Compound & Symmetry & measured & Functional & Remark & V/N [A^3/atom] \\
\hline
Na2Zn3(SeO3)4 & C2/c, monoclinic & volume = 14.16 Å³/atom (293 K, diffraction) & r²SCAN+rVV10 & - & 14 \\
cadmium telluromolybdate & P-42_1m, tetragonal & volume = 14.05 Å³/atom (diffraction) & optB86b-vdW & - & 14 \\
L12 ScPt3 & Pm-3m, cubic & volume = 15.45 Å³/atom (diffraction) & rev-vdW-DF2 & - & 16 \\
orthorhombic silicon(IV) selenide & - & volume = 28.25 Å³/atom (diffraction) & PBEsol & - & 29 \\
monoclinic Sr2CaWO6 & - & volume = 13.84 Å³/atom (293 K, diffraction) & LAK & - & 14 \\
orthorhombic europium trifluoride & - & volume = 12.74 Å³/atom (diffraction) & PBE0 & - & 13 \\
Ta2AlC MAX phase & P63/mmc & - & r²SCAN+D4 & - & 14 \\
akimotoite (magnesium metasilicate) & R-3, rhombohedral & volume = 8.75 Å³/atom (diffraction) & vdW-DF2 & - & 9 \\
NiSO4·H2O & C2/c & volume = 9.49 Å³/atom (113 K, diffraction) & PBE0 & - & 10 \\
AsSeI & P2_1/c, monoclinic & volume = 30.09 Å³/atom (diffraction) & B3LYP & it relaxed far from the starting structure & 51 \\
cubic titanium dihydride & - & volume = 7.25 Å³/atom (diffraction) & BEEF-vdW & - & 7 \\
double perovskite barium magnesium tungstate & - & volume = 13.32 Å³/atom (diffraction) & r²SCAN0 & - & 13 \\